According to r2SCAN meta-GGA, monoclinic KH2PO3Te in Cm (+1.2% uniaxial strain along [010]) has an atomic volume of 16.6 A^3/atom.

At the r2SCAN meta-GGA level, Ni2Cu3Al3 in C2/m shows an atomic volume of 12.2 A^3/atom.

At the DFT (PBE) level, orthorhombic TiZrHf2O8 in Pmm2 shows an atomic volume of 20.1 A^3/atom.

According to PET-OMat-S (machine-learned potential), tetragonal AlCuRbN2 in P-4m2 (+0.5% biaxial strain in the (001) plane) has an atomic volume of 17.1 A^3/atom.

According to PET-OMAD-S (machine-learned potential), β-SrSi2 in I41/amd has an atomic volume of 22.0 A^3/atom. When it is measured, the volume is 22.63 Å³/atom (diffraction).

According to MACE-MPA-0 (machine-learned potential), AlGaO3 in R32 has an atomic volume of 9.3 A^3/atom.

At the PET-OMat-S (machine-learned potential) level, trigonal TiCdNSb in P3m1 shows an atomic volume of 22.9 A^3/atom.

According to DFT (PBE), tetragonal Nb2TaB2 in P4/mbm (+1.5% biaxial strain in the (001) plane) has an atomic volume of 13.0 A^3/atom.

According to GFN1-xTB (tight binding), hexagonal GaN in P63/mmc has an atomic volume of 11.3 A^3/atom. In the lab, GaN (P63mc) shows a volume of 11.52 Å³/atom (diffraction).

At the DFT (PBE) level, tetragonal MnPr2Ge2 in P4/mbm shows an atomic volume of 23.9 A^3/atom.

At the DFT (PBE) level, Y3TlZnP4 in P-43m (at 1 GPa) shows an atomic volume of 29.6 A^3/atom.

According to DFT (PBE), orthorhombic NiPdGe2 in Pmn21 (-0.5% uniaxial strain along [001]) has an atomic volume of 15.2 A^3/atom.